Computed values

As measured, BaTe (Fm-3m) has a = 6.99 Å (powder, X-ray diffraction) and a density of 5.13 g/cm³ (298 K). According to DFT-PBE, rock-salt BaTe (Fm-3m) has an a-axis length of 7.089 angstrom, a ρ of 4.940 g/cc and an average nearest-neighbor distance of 3.544 angstrom. Experiment gives unstrained BaO2 (CaC2 type, I4/mmm) a = 5.384 Å (larger face-centred tetragonal cell). Experiment gives unstrained BaO2 (tetragonal, I4/mmm) a density of 5.43 g/cm³. At the DFT-PBE level, tetragonal BaO<sub>2</sub> (I4/mmm) (-2% biaxial strain parallel to (110)) shows an a-axis length of 3.822 angstrom, a c of 6.785 angstrom, a ρ of 5.676 g/cc, an average nearest-neighbor distance of 1.877 angstrom, a min. Ba–1NN distance of 2.646 angstrom and a maximum distance from Ba to its first-shell neighbors of 2.848 angstrom. According to DFT-PBEsol, HfGeO<sub>4</sub> (I-4m2) (at 6 GPa) (remark: doubtful) has an a-axis length of 3.792 angstrom, a c of 10.03 angstrom and a mean distance d<sub>avg</sub> of the 6 nearest atoms from the Hf site of 2.047 angstrom. Measurements on Ti2Ag (MoSi2 type (C11b), I4/mmm) at ambient pressure find a = 2.96, c = 11.85 Å (converted to the accepted unit cell). According to DFT-PBEsol, Ti<sub>2</sub>Ag (I4/mmm) (at 1.5 GPa) has an a-axis length of 2.885 angstrom, a c of 11.81 angstrom, a ρ of 6.877 g/cc and an average nearest-neighbor distance of 2.798 angstrom. Measurements on NaOH (alpha, orthorhombic, Cmcm) find a = 3.404 Å (300 K, Cmcm setting, synchrotron powder X-ray diffraction, on the paper's own axes). Measurements on unstrained NaOH (Cmcm) find a density of 2.03 g/cm³. According to DFT-r2SCAN, α-NaOH (+3% biaxial strain parallel to (001)) has an a-axis length of 3.471 angstrom, a unit-cell edge length b of 11.28 angstrom, a c of 3.331 angstrom, a ρ of 2.037 g/cc, an average nearest-neighbor distance of 1.407 angstrom and a maximum distance from Na to its first-shell neighbors of 2.950 angstrom. Measurements on unstrained Ag3SbS3 (pyrargyrite, R3c) find a = 11.052, c = 8.718 Å and a density of 5.8 g/cm³ (specific gravity, rounded). According to DFT-PBEsol, pyrargyrite Ag<sub>3</sub>SbS<sub>3</sub> (-0.8% biaxial strain parallel to (0001)) has an a-axis length of 10.55 angstrom, a c of 9.244 angstrom, a ρ of 6.052 g/cc, an average nearest-neighbor distance of 2.416 angstrom, a min. Sb–1NN distance of 2.504 angstrom and a maximum distance from Sb to its first-shell neighbors of 2.504 angstrom. According to DFT-PBEsol, AgInPBr (I2<sub>1</sub>2<sub>1</sub>2<sub>1</sub>) (at 4 GPa) has an a-axis length of 5.828 angstrom, a unit-cell edge length b of 6.253 angstrom, a c of 11.06 angstrom, a ρ of 5.499 g/cc, an average nearest-neighbor distance of 2.476 angstrom and a min. P–1NN distance of 2.373 angstrom. At the DFT-PBE level, ordered Ge<sub>0.25</sub>Si<sub>0.75</sub>O<sub>2</sub> (C2) (-0.75% biaxial strain parallel to (001)) shows an a-axis length of 7.152 angstrom, a unit-cell edge length b of 7.149 angstrom, a c of 7.103 angstrom, a ρ of 2.605 g/cc, an average nearest-neighbor distance of 1.639 angstrom and a min. Ge–1NN distance of 1.753 angstrom. At the DFT-PBE level, ScRuPd (Imma) shows an a-axis length of 4.970 angstrom, a unit-cell edge length b of 5.246 angstrom, a c of 7.806 angstrom, a ρ of 8.240 g/cc and an average nearest-neighbor distance of 2.689 angstrom. According to DFT-PBEsol, ZrSiC<sub>2</sub> (P6<sub>3</sub>mc) has an a-axis length of 3.285 angstrom, a c of 11.23 angstrom, a ρ of 4.535 g/cc, an average nearest-neighbor distance of 1.971 angstrom, a min. C–1NN distance of 1.898 angstrom and a maximum distance from C to its first-shell neighbors of 2.111 angstrom. At the DFT-PBEsol level, ZrTaNb<sub>4</sub>N<sub>6</sub> (P3m1) shows an a-axis length of 2.981 angstrom, a c of 16.55 angstrom, a ρ of 9.489 g/cc, an average nearest-neighbor distance of 2.191 angstrom, a min. Nb–1NN distance of 2.165 angstrom and a maximum distance from Nb to its first-shell neighbors of 2.218 angstrom. At the DFT-PBE level, FeCo<sub>7</sub> (Pmm2) shows an a-axis length of 2.491 angstrom, a unit-cell edge length b of 4.064 angstrom, a c of 8.641 angstrom, a ρ of 8.891 g/cc and an average nearest-neighbor distance of 2.481 angstrom. According to PBE+U, CsCuVF<sub>6</sub> (C2/c) has an a-axis length of 10.31 angstrom, a unit-cell edge length b of 10.77 angstrom, a c of 7.242 angstrom and an angle between the a and c axes of the conventional cell of 131.8 deg. Experiment gives Si3N4 (P63/m) a = 7.608, c = 2.91 Å (β) and a density of 3.1 g/cm³ (β, ceramic, hot-pressed). At the DFT-PBE level, beta-Si<sub>3</sub>N<sub>4</sub> shows an a-axis length of 7.686 angstrom, a c of 2.934 angstrom, a ρ of 3.104 g/cc and an average nearest-neighbor distance of 1.750 angstrom. At the DFT-PBEsol level, Mg4ZnO5 (I4/m) (-2% biaxial strain in the (001) plane) shows an a-axis length of 6.545 angstrom, a c of 4.286 angstrom, a ρ of 4.389 g/cc, an average nearest-neighbor distance of 2.059 angstrom, a min. Zn–1NN distance of 2.099 angstrom and a maximum distance from Zn to its first-shell neighbors of 2.143 angstrom. According to DFT-PBEsol, Cd3Zn3SSe5 (P3m1) has an a-axis length of 4.092 angstrom, a c of 20.42 angstrom, a ρ of 5.385 g/cc and an average nearest-neighbor distance of 2.489 angstrom. According to DFT-PBE, Hf<sub>3</sub>W<sub>3</sub>Ga<sub>2</sub> (R32) (+0.5% biaxial strain parallel to (0001)) has an a-axis length of 7.462 angstrom, a c of 8.924 angstrom, a ρ of 14.20 g/cc, an average nearest-neighbor distance of 2.682 angstrom, a min. Ga–1NN distance of 2.863 angstrom and a maximum distance from Ga to its first-shell neighbors of 3.024 angstrom. When Mg2OsH6 (Fm-3m) is measured, a = 6.683 Å (K2PtCl6 type, powder, X-ray and neutron diffraction). According to DFT-PBEsol, Mg<sub>2</sub>OsH<sub>6</sub> (Fm-3m) has an a-axis length of 6.613 angstrom, a ρ of 5.625 g/cc, an average nearest-neighbor distance of 1.838 angstrom, a min. H–1NN distance of 1.695 angstrom and a maximum distance from H to its first-shell neighbors of 1.695 angstrom. At the DFT-PBEsol level, Hf2Ta3NbN6 (P-6m2) shows an a-axis length of 2.992 angstrom, a c of 16.60 angstrom, a ρ of 13.89 g/cc and an average nearest-neighbor distance of 2.197 angstrom. According to DFT-PBEsol, ordered GeSe<sub>0.5</sub>Te<sub>0.5</sub> (R-3m) has an a-axis length of 4.059 angstrom, a c of 19.81 angstrom, a ρ of 6.202 g/cc and an average nearest-neighbor distance of 2.836 angstrom. Experiment gives Sr2SnS4 (Ama2) a = 9.977, b = 10.311, c = 7.243 Å (powder X-ray diffraction, on the paper's own axes). Experiment gives Sr2SnS4 (orthorhombic) a density of 3.66 g/cm³ (alternative orthorhombic cell, X-ray density). At the DFT-PBEsol level, Sr2SnS4 (Ama2) shows an a-axis length of 9.946 angstrom, a unit-cell edge length b of 10.25 angstrom, a c of 7.209 angstrom, a ρ of 3.817 g/cc, an average nearest-neighbor distance of 2.541 angstrom and a min. S–1NN distance of 2.396 angstrom. According to DFT-PBE, ordered W<sub>0.5</sub>Mo<sub>0.5</sub>O<sub>3</sub> (P4/n) (+1.5% biaxial strain parallel to (001)) has an a-axis length of 5.358 angstrom, a c of 8.095 angstrom, a ρ of 5.372 g/cc, an average nearest-neighbor distance of 1.826 angstrom, a min. W–1NN distance of 1.751 angstrom and a maximum distance from W to its first-shell neighbors of 1.921 angstrom. According to PBE+D3(BJ), ordered BiOCl<sub>0.75</sub>Br<sub>0.25</sub> (Amm2) (+1.5% biaxial strain parallel to (001)) has an a-axis length of 3.973 angstrom, a unit-cell edge length b of 7.944 angstrom, a c of 14.74 angstrom, a ρ of 7.757 g/cc, an average nearest-neighbor distance of 2.597 angstrom and a min. Cl–1NN distance of 3.070 angstrom. At the DFT-PBEsol level, MgZn<sub>4</sub>CdO<sub>6</sub> (C2) shows an a-axis length of 10.37 angstrom, a unit-cell edge length b of 4.633 angstrom, a c of 6.573 angstrom, a ρ of 5.476 g/cc, an average nearest-neighbor distance of 1.988 angstrom and an angle between the a and c axes of the conventional cell of 108.3 deg. Experimentally, Fe (bcc, Im-3m) has a density of 7.8 g/cm³. At the DFT-PBE level, Fe (I4/mmm) shows an a-axis length of 2.422 angstrom, a c of 3.700 angstrom, a ρ of 8.545 g/cc and an average nearest-neighbor distance of 2.422 angstrom. According to DFT-PBEsol, a sheet of TaMoS<sub>4</sub> has an a-axis length of 3.233 angstrom, a unit-cell edge length b of 5.608 angstrom, an average nearest-neighbor distance of 2.415 angstrom, a geometric thickness (center to center of the outermost atoms) of 3.116 angstrom, a min. S–1NN distance of 2.411 angstrom and a maximum distance from S to its first-shell neighbors of 2.451 angstrom. When CdS (hexagonal, P63mc) at ambient pressure is measured, the density is 4.82 g/cm³ (298 K). According to DFT-PBE, CdS (P6<sub>3</sub>mc) (at 1 GPa) has an a-axis length of 4.175 angstrom, a c of 13.62 angstrom, a ρ of 4.669 g/cc, an average nearest-neighbor distance of 2.555 angstrom, a min. S–1NN distance of 2.554 angstrom and a maximum distance from S to its first-shell neighbors of 2.558 angstrom. At the DFT-r2SCAN level, PbSiGe<sub>2</sub> (P-4m2) (-0.5% biaxial strain parallel to (001)) shows an a-axis length of 4.134 angstrom, a c of 6.043 angstrom, a ρ of 6.119 g/cc, an average nearest-neighbor distance of 2.508 angstrom, a min. Ge–1NN distance of 2.451 angstrom and a maximum distance from Ge to its first-shell neighbors of 2.679 angstrom. As measured, unstrained Mg2GeO4 (olivine, Pnma) has a density of 4.018 g/cm³ (298 K). At the DFT-r2SCAN level, Mg<sub>2</sub>GeO<sub>4</sub> (P-3m1) (uniaxially strained by -1.6% along [11-20]) shows an a-axis length of 5.986 angstrom, a c of 4.949 angstrom, a ρ of 4.051 g/cc, an average nearest-neighbor distance of 1.845 angstrom, a min. O–1NN distance of 1.735 angstrom and a maximum distance from O to its first-shell neighbors of 1.782 angstrom. At the DFT-PBE level, MgCo6Ge3Si3 (P-6m2) (at 3 GPa) shows an a-axis length of 4.970 angstrom, a c of 7.518 angstrom, a ρ of 7.023 g/cc, an average nearest-neighbor distance of 2.373 angstrom, a min. Mg–1NN distance of 2.538 angstrom and a maximum distance from Mg to its first-shell neighbors of 2.538 angstrom. According to PBE+U, Li<sub>3</sub>Ni<sub>3</sub>OF<sub>7</sub> (R3m) has an a-axis length of 6.007 angstrom and a c of 14.54 angstrom. At the rVV10 level, Ga4TeSe3 (P3m1) shows an a-axis length of 3.931 angstrom, a c of 16.28 angstrom, a ρ of 4.904 g/cc, an average nearest-neighbor distance of 2.524 angstrom, a min. Te–1NN distance of 2.656 angstrom and a maximum distance from Te to its first-shell neighbors of 2.656 angstrom.